ErCo3B2 in P6/mmm; r²SCAN; Curie–Weiss temperature excluding 4f moments 73 K
PrRh2B2C in I4/mmm; r²SCAN; E_form -0.65 eV/atom
Y4BiTe3 (yttrium bismuth telluride) in I4/mmm; r2SCAN+rVV10; E_form -1.46 eV/atom
intermetallic La6RuRh in R-3; r²SCAN; abs(CQ) for Ru 0.954 MHz; highest nuclear quadrupole resonance frequency of ruthenium 0.286 MHz; Vzz(Rh) 0.55 ×10²¹ V/m²; Rh quadrupolar asymmetry parameter ηQ 0.00
La2Rh3CuAl4 in P-4m2; r²SCAN; Vzz(La) 3.49 ×10²¹ V/m²; La quadrupolar asymmetry parameter ηQ 0.14; abs(CQ) for La 17.4 MHz; highest nuclear quadrupole resonance frequency of lanthanum 3.72 MHz; Vzz(Cu) 3.03 ×10²¹ V/m²; Cu quadrupolar asymmetry parameter ηQ 0.00
Ba8PdPt2Au in P2/m; r²SCAN; average Ba Bader charge 0.92 e; average Pd Bader charge -1.79 e; average Pt Bader charge -1.94 e; average Au Bader charge -1.72 e
intermetallic NbPd2Au6 in C2/m; r²SCAN; reflectance (λ = 450 nm) 66 %; reflectance (λ = 550 nm) 63 %; reflectance (λ = 633 nm) 60 %; reflectance (λ = 650 nm) 59 %
Co8Au in I4/mmm; r²SCAN; reflectance (λ = 450 nm) 61 %; reflectance (λ = 550 nm) 66 %; reflectance (λ = 633 nm) 68 %; reflectance (λ = 650 nm) 68 %
C12H14N2O3S in P-1; r2SCAN+rVV10; elastic modulus c24 -2.7 GPa; elastic modulus c25 -1.3 GPa; elastic modulus c26 -5.2 GPa; elastic modulus c34 -3.8 GPa; elastic modulus c35 -5.6 GPa; elastic modulus c36 -0.2 GPa
C14H14N4O6 in P-1; r2SCAN+rVV10; electron effective mass mn* (density of states) 4.6 mₑ; conduction-band effective DOS at 300 K 2.5e+20 per cm³; CB1–CB2 separation 0.10 eV; valence band DOS mass 20 mₑ; NV (300 K) 2.2e+21 per cm³; energy offset between the first and second valence bands 0.38 eV
intermetallic Ba4Zn3In in I4/mmm; r²SCAN; average volume per atom 35.3 Å³ per atom
Rb2Cd2Te2S in C2/m; r2SCAN+rVV10; electron effective mass mn* (density of states) 0.33 mₑ; conduction-band effective DOS at 300 K 4.7e+18 per cm³; CB1–CB2 separation 0.76 eV; hole mass 0.83 mₑ; valence band DOS mass 1.6 mₑ; NV (300 K) 5.2e+19 per cm³
intermetallic ZrFe6Al6 in Immm; r²SCAN; μ0M 0.78 T; spin polarization at the Fermi level -10 %
PrPS4 in I41/acd; r²SCAN; electron eff. mass (ab plane) 2.6 mₑ; electron effective mass along c 1.8 mₑ
high-pressure clinoenstatite (MgSiO3) in C2/c; r2SCAN shifted to the HSE06 gap; refractive index n (λ → ∞) 1.64; electronic dielectric constant 2.69; real refractive index (589 nm) 1.65; Δn(λ → ∞) 0.008; optical anisotropy Δn (589 nm) 0.008; reciprocal dispersive power 82; vs lab value: MgSiO3 (Pbca): electronic permittivity = 2.76 (along a, 60 K, polarised infrared reflectance); MgSiO3 (clinoenstatite): refractive index = 1.654 (at 589 nm, single listed index); MgSiO3 (enstatite, Pbca): size of the birefringence = 0.009 (single crystal, at 589 nm, natural gem mineral)
KAgMgF4 (potassium silver magnesium fluoride) in I4mm; r2SCAN shifted to the HSE06 gap; optical absorption edge at 1 μm⁻¹ (direct transitions only) 5.41 eV; calculated offset of the absorption onset above the band gap 0.76 eV; optical absorption edge at 10 μm⁻¹ (direct transitions only) 6.95 eV; α_dir(589 nm) 0.00 per μm; ideal solar cell efficiency for a 0.5 μm thick absorber with direct absorption only 0.0 %